{"compound": "Ca3FeGe2O8", "space_group": "Pmc21", "method": "r²SCAN+U", "formation energy [eV/atom]": -2.6}
{"compound": "Mn2TiO4", "space_group": "P4322", "method": "HSE06, on the structure from r²SCAN+U, of the electrons alone, at long wavelengths", "birefringence": 0.007, "refractive index": 2.138}
{"compound": "Cd2Ge2As3P", "space_group": "C2", "system": "(101) surface", "method": "r2SCAN meta-GGA", "ionization energy [eV]": 5.2}
{"compound": "Zn4O3S", "space_group": "I-42m", "method": "an optimally tuned hybrid (PBE-based, with a spin-orbit correction)", "calculated excess of the least direct gap over the band gap, by the optimally tuned hybrid [eV]": 0.00}
{"compound": "CdSn2As2", "space_group": "R-3m", "method": "r²SCAN+rVV10", "volume [Å³/atom]": 24}
{"compound": "BaCu2GeSe4", "space_group": "P3_121", "observed": "band gap = 1.88 eV (powder)", "method": "DD-RSH-CAM with spin-orbit coupling", "calculated band gap [eV]": 2.1}
{"compound": "Cu2GaBS4", "space_group": "I-4", "method": "r²SCAN's bands fitted to HSE06's (with spin-orbit coupling)", "band gap of the bands used, in HSE06 with spin-orbit coupling [eV]": 3.05}
{"compound": "Pd2Cu5Ga", "space_group": "P4/mmm", "system": "(111) surface", "method": "r2SCAN meta-GGA", "work function [eV]": 4.6}